DFT results

At the DFT (PBEsol) level, Zn₄SSe₃ (space group P4̄m2) shows a calculated widest gap near the Fermi level of 1.379 eV and a calculated gap between filled and empty levels of 1.379 eV. According to DD-PBE0, v_Al⁰ (5-fold site) in Al₂O₃ (space group P6₃/mmc) (40 atoms per supercell) has a calculated widest gap near the Fermi level of 4.155 eV, a calculated gap between filled and empty levels of 0.000 eV, a net spin moment of the cell of 3 μB and a largest spin moment on one atom of 0.581 μB. In experiments on undoped Al2O3 (phase not stated), the band gap is 8.8 eV (direct). At the r2SCAN+D3(BJ)-ATM level, In₃GaP₄ (space group P4̄m2) shows a calculated widest gap near the Fermi level of 1.220 eV and a calculated gap between filled and empty levels of 1.220 eV. In the lab, In0.75Ga0.25P (P63mc) shows a band gap of 1.6 eV (nanostructure, 10 K, photoluminescence assigned to band-to-band emission). According to DD-RSH-CAM, Co_Ni in PdNiF₆ (space group R3̄) (site fraction 1/4) has a calculated widest gap near the Fermi level of 2.618 eV, a calculated gap between filled and empty levels of 2.618 eV, a net spin moment of the cell of 9 μB and a largest spin moment on one atom of 2.793 μB. At the r2SCAN0 level, Cd_Zn in BaLa₂ZnS₅ (space group I4/mcm) (site fraction 1/4) shows a calculated widest gap near the Fermi level of 3.179 eV and a calculated gap between filled and empty levels of 3.179 eV. According to r2SCAN0, V substituting for Ta in TaTe4 (space group P4/mcc) (1 in 8) (remark: doubtful) has a calculated widest gap near the Fermi level of 0.917 eV and a calculated gap between filled and empty levels of 0.917 eV. In experiments on undoped TaTe4 (P4/mcc), the band gap is 0 eV (metallic, no gap). According to HSE06 hybrid DFT, v_K⁰ in K₄AuCuAs₂ (space group C2/m) (32 atoms per supercell) has a calculated widest gap near the Fermi level of 1.634 eV and a calculated gap between filled and empty levels of 0.000 eV. According to r2SCAN meta-GGA, Au_As⁰ in K₃Au₃As₂ (space group R3̄m) (32 atoms per supercell) has a calculated widest gap near the Fermi level of 0.821 eV and a calculated gap between filled and empty levels of 0.821 eV.